Computed values

DFT (r2SCAN) gives Be4GeN4 (118) (space group P42/nmc, no. 137) a surface energy γ of 2.0 J m-2. DFT (r2SCAN) gives 2H-MoSe2 an electronic dielectric permittivity εel (r2SCAN meta-GGA) of 12.87. Measurements on MoSe2 (P63/mmc) find an electronic permittivity of 17.1 (2H, in the basal plane, infrared reflectivity). DFT (r2SCAN) gives CFe2Ga2Th (space group P4/mmm, no. 123) an average volume per atom of 15 Å³ per atom. r2SCAN+rVV10 predicts that K2Sc8S9 (space group P63/mmc) has a theoretical density of 3.14 g/cm³, an energy relative to competing phases of 23 meV per atom, a cohesive energy of 5.33 eV per atom and a total DOS at the Fermi energy of 0.31 per eV per atom. r2SCAN+rVV10 gives the (02-21) surface of BaSn2Bi (space group R-3m) a work function of 3.4 eV. G0W0 with spin-orbit coupling gives CaCdF6Pb (space group P3m1, no. 156) a computed energy gap of 6.4 eV. r2SCAN+rVV10 gives TiO2(B) (space group C2/m) an average volume per atom of 12 Å³ per atom. In experiments on TiO2 (P42/mnm), the volume is 10.38 Å³/atom (diffraction). r2SCAN+rVV10 predicts that C2Cs2O4 (space group Pbam, no. 55) has a formation energy from the elements of -1.7 eV per atom. DFT (r2SCAN) predicts that CHfNSc (space group P4/nmm, no. 129) has a computed energy gap of 0.0 eV. r2SCAN, against HSE06's band edges predicts that Li on Mg's site in chalcopyrite MgSiP2 (space group I-42d) has an acceptor level position above Ev of 0.39 eV, a depth ΔE of the deepest defect level from the closer of Ec and Ev of 0.39 eV and a peak position of the acceptor luminescence band of 1.35 eV. DFT (r2SCAN) predicts that L12 AuPd3 (space group Pm-3m, no. 221) has a theoretical density of 13.76 g/cm³, an energy relative to competing phases of 0 meV per atom, a cohesive energy of 3.99 eV per atom and a total DOS at the Fermi energy of 1.03 per eV per atom. r2SCAN+rVV10 predicts that Al3ScTe6 (3-1-21) (space group P-31c, no. 163) has a surface energy γ of 0.3 J m-2. DFT (r2SCAN) gives C-type Nd2O3 an average volume per atom of 17 Å³ per atom. Measurements on it find a volume of 16.97 Å³/atom (diffraction). DFT (r2SCAN) predicts that YCu2ScS4 (space group P21/m) has a bulk modulus B of 81 GPa. DFT (r2SCAN) predicts that B3Ca4N6Na (space group R-3m, no. 166) has a bulk modulus B of 96 GPa. DFT (r2SCAN) gives N2NiW (space group P63/mmc, no. 194) an average volume per atom of 10 Å³ per atom. DFT (r2SCAN) gives Al3FeNbSc (10-11) (space group P-3m1, no. 164) a surface energy γ of 1.9 J m-2. DFT (r2SCAN) predicts that ordered Ca2Ge0.5Si0.5 (space group Pmc21, no. 26) has a magnetic moment per atom of 0.0 μB/atom. DFT (r2SCAN) predicts that AgC2Hf3 (space group P63/mmc, no. 194) has a formation energy from the elements of -0.7 eV per atom. DFT (r2SCAN) predicts that a neutral O vacancy in CuSc3O6 (space group R3) has a change in net spin moment caused by a single vacancy of -2 μB. DFT (r2SCAN) gives the (0001) surface of Th2CuGa2Si3 (space group P3m1) a surface energy γ of 0.6 J m-2. DFT (r2SCAN) gives helium in an interstitial position (He_i) in LaP2Ru2 (space group I4/mmm, no. 139) a change in total magnetic moment of the cell on adding one He atom of 0.00 μB. the study of a defect (r2SCAN, against HSE06's band edges) gives hydrogen in an interstitial position (H_i) in argyrodite Ag8GeS6 a defect formation energy at mid-gap under the most favorable growth conditions of 0.84 eV. hybrid DFT (HSE06) predicts that La4Pd2Te8Th (space group Pm, no. 6) has a computed direct band gap of 0.54 eV. DFT (r2SCAN) gives Pb2BeSi2O7 (space group C2/c) a formation energy from the elements of -2.5 eV per atom. DFT (r2SCAN) predicts that P2Pa (space group P4/nmm, no. 129) has a formation energy from the elements of -1.2 eV per atom. DFT (r2SCAN) gives Ga16Lu6Os7 (space group Fm-3m, no. 225) a formation energy from the elements of -0.4 eV per atom. r2SCAN+rVV10 predicts that Hg4MgS4Se (space group P21, no. 4) has an Eb (hydrogenic donor) of 4.3 meV, an effective Bohr radius of a hydrogenic donor of 105.0 Å and a static dielectric constant for point-charge screening of 16.0. HSE06+D3 predicts that BaIn2S5SiTe (space group P31, no. 144) has an average volume per atom of 26 Å³ per atom. r2SCAN+rVV10 predicts that the (001) surface of CsTi2OTe2 (space group P4/mmm) has a surface energy γ of 0.4 J m-2. r2SCAN+U predicts that Bi5La3O12 (space group P21, no. 4) has a formation energy from the elements of -2.3 eV per atom. DFT (r2SCAN) gives Li3As4O12 (space group C2/m) a computed energy gap of 0.3 eV.